Simulation summary

crystal, space group, case, functional, remark, result, measured
K2TaNbO6 (potassium tantalum niobium oxide), No. 123, at 5 GPa, MACE-MPA-0 (machine-learned potential), -, volume per atom 12.9 Å³ per atom, -
Ta-W-Ru-Co compound TaWRu3Co3, No. 99, -, MACE-MPA-0 (machine-learned potential), without LO-TO splitting, maximum zone-center phonon frequency (no LO-TO splitting) 225 cm^-1, -
Pb2ZrTiO6 (lead zirconium titanium oxide), No. 25, -, rVV10, doubtful, m_e* 0.52 m_0, -
NiPdGe2, Pmn21, -, DFT-r2SCAN, -, lattice parameter a 3.520 Å; b-axis length 5.557 Å; unit cell dimension c 6.053 Å; ρ_calc 8.705 g/cm3; average nearest-neighbor distance 2.413 Å; shortest Ni–neighbor distance in the first coordination shell 2.425 Å, -
hcp Mg, P63/mmc, -, PW91, -, volume per atom 22.9 Å³ per atom, volume 23.79 Å³/atom (diffraction)
TiHf2NbSi8 (titanium hafnium niobium silicide), No. 25, -, MACE-MPA-0 (machine-learned potential), -, ΔH_f -0.54 eV/atom, -
ordered Hf0.75Ti0.25O2, No. 25, -, DFT (LDA), -, harmonic mean of the directional hole effective masses 1.673 m_0, -
Fe3Co2, Fmmm, +0.75% biaxial strain in the (001) plane, EAM (force field), -, volume per atom 11.6 Å³ per atom, -
lautite (CuAsS), No. 62, -, DFT (LDA), -, volume per atom 18.4 Å³ per atom, "volume 19.35 Å³/atom (298 K, diffraction)"
Co-Fe compound CoFe, No. 65, +4.5% uniaxial strain along [100], DFT-PBEsol, -, lattice parameter a 2.915 Å; b-axis length 3.934 Å; unit cell dimension c 3.887 Å; ρ_calc 8.554 g/cm3; average nearest-neighbor distance 2.429 Å; shortest Fe–neighbor distance in the first coordination shell 2.429 Å, "unstrained CoFe (phase not stated): density 8031 kg/m³, or 8.031 g/cm³"
MnCl2 (manganese chloride), No. 12, -1.2% biaxial strain in the (001) plane, DFT-HSE06, -, magnetic moment per atom 0.00 Bohr magnetons per atom, -
WSnSe4 (tungsten tin selenide), No. 156, -, DFT (LDA), -, electronic DOS in a window of about ±0.2 eV centered on the Fermi energy 0.324 states/eV per atom, -
Co2NiSi6 (cobalt nickel silicide), No. 164, -2.4% uniaxial strain along [0001], DFT-PBE, -, mean ε_trans 0.641 %, -
Gd6Co6AsP16, No. 217, -, PBE+U, -, max. atomic spin moment m_s 6.890 μB, -
Pb3Ti2SnO9 (lead titanium tin oxide), No. 99, -, DFT-HSE06, -, computed direct band gap 3.399 eV, -
Ag-Cd compound Ag3Cd, No. 194, +0.75% uniaxial strain along [0001], DFT-PBEsol, -, lattice parameter a 5.790 Å; unit cell dimension c 4.789 Å; ρ_calc 10.41 g/cm3; average nearest-neighbor distance 2.877 Å; shortest Cd–neighbor distance in the first coordination shell 2.895 Å; maximum first-shell bond length around cadmium 2.928 Å, -